Simulation summary

Ga2Al2SbAs3 [Amm2]
functional: PET-OMat-S (machine-learned potential)
V/N: 25 A^3/atom

Zr3SnO8 [R-3]
functional: PET-OMat-S (machine-learned potential)
V/N: 12 A^3/atom

Hf2CSi [Pmmn], at 3 GPa
functional: MACE-MPA-0 (machine-learned potential)
V/N: 15 A^3/atom

Pd5TlAs [P4/mmm], +1% uniaxial strain along [100]
functional: DFT (r2SCAN)
unit-cell parameter c: 7.103 Å
calculated density: 11.59 g/cm³
mean nearest-neighbour distance: 2.602 Å
distance from palladium to the closest atom in its first coordination shell: 2.491 Å
longest Pd–neighbour distance in the first coordination sphere: 2.916 Å
strain averaged over the two transverse directions: -0.388 %
lab value: unstrained Pd5TlAs (P4/mmm): a = 4.001, c = 7.043 Å (powder XRD)

Ta2Mo4CN5 [P3m1], -1% biaxial strain in the (0001) plane
functional: DFT (LDA)
N(E) within ~0.4 eV of E_F: 0.375 states/eV per atom

SnGeS2Se2, sheet
functional: hybrid DFT (HSE06)
calculated lowest direct bandgap: 1.147 eV

NiCoO2 [R-3m], +2.25% biaxial strain in the (0001) plane
functional: rigid-ion Morse (force field)
energy relative to the unstrained structure: 5.900 meV per atom
average in-plane stress (tensile positive): 3.017 GPa

Sb2S3 [C2/m]
functional: DFT (LDA)
ΔH_f: -0.3 eV/atom
lab value: Sb2S3 (amorphous): formation enthalpy -35.2 kcal/mol (298 K, orange form)

Na2PdC2 [P-3m1], at 5 GPa
functional: BLYP
V/N: 17 A^3/atom

In3Ga4As3Sb4 [R3m], +3% uniaxial strain along [0001]
functional: DFT-PBE
strain averaged over the two transverse directions: -0.563 %

WS2, sheet
functional: DFT-PBEsol
CBM depth below vacuum: 3.8 eV

cubic BaTiO3 [Pm-3m]
functional: vdW-DF-C09
average electron effective mass: 0.56 m_e
lab value: BaTiO3 (P4mm): electron mass 6.5 m_e

CdMg2As2 [P-3m1]
functional: DFT-PBE
remark: without LO-TO splitting
highest phonon wavenumber at q = 0 (without LO–TO splitting): 261 cm-1

Sr3Zr2TiO9 [Cmmm]
functional: SevenNet-0 (machine-learned potential)
remark: without LO-TO splitting
highest phonon wavenumber at q = 0 (without LO–TO splitting): 810 cm-1

SnGe2O6 [C222]
functional: PBE0
calculated bandgap energy: 5.1 eV

RuCu [R-3m]
functional: DFT (r2SCAN)
N(E) within ~0.2 eV of E_F: 1.069 states/eV per atom
mean magnitude of the group velocity on the Fermi surface: 4.155 10⁵ m/s

wurtzite ZnTe
functional: DFT-PBEsol
c33: 101.2 GPa
c44: 19.68 GPa
VRH Poisson's ratio: 0.295
polycrystalline longitudinal elastic wave velocity v_l: 3.784 km/s
S-wave velocity of the polycrystalline material: 2.040 km/s
θ_D from elastic constants: 223.8 K
lab value: ZnTe (F-43m): Poisson's ratio 0.31, longitudinal speed of sound 3.8 km/s (298 K); ZnTe (sphalerite, F-43m): Debye temperature 226 K (0 K)

Mg2AsCl [P3m1]
functional: DFT-PBE
remark: doubtful
hole conductivity effective mass (directional harmonic mean): 0.295 m_e

B6P5N [Cm]
functional: DFT (LDA)
hole conductivity effective mass (directional harmonic mean): 0.320 m_e

M'-YTaO4, -2.25% biaxial strain in the (001) plane, other dimensions held
functional: DFT-PBEsol
calculated lowest direct bandgap: 4.408 eV
lab value: unstrained YTaO4 (C2/c): optical gap 5.0 eV (single crystal, absorption edge from Tauc plots of polarized transmittance)

hcp Ru, at 4 GPa
functional: DFT (LDA)
calculated bandgap energy: 0.0 eV
lab value: Ru (hexagonal, P63/mmc) at ambient pressure: band gap 0 eV (a metal, no gap)

MnS2 [Pa-3], spins ferromagnetic
functional: hybrid DFT (HSE06)
highest spin moment of any atom: 1.125 μ_B
lab value: MnS2 (pyrite, Pa-3): ordered moment 5 μB (for Mn)

Dy3Co6Si2 [Im-3m]
functional: DFT-PBE
lattice parameter a: 8.712 Å

Si5Ge3 [P-43m], -2.25% uniaxial strain along [110], other dimensions held
functional: DFT-PBEsol
remark: without LO-TO splitting
highest phonon wavenumber at q = 0 (without LO–TO splitting): 482 cm-1